Simulation summary

[DFT (PBE)] quartz-type BeF2 in P3121 (remark: doubtful): cell volume per atom = 11.9 Å^3/atom; vs experiment: volume 11.21 Å³/atom (100 K, diffraction)
[MACE-MPA-0+D3(BJ) (machine-learned potential)] SnPtS2Se2 in P3m1, uniaxially strained by +1.2% along [1-100]: cell volume per atom = 22.3 Å^3/atom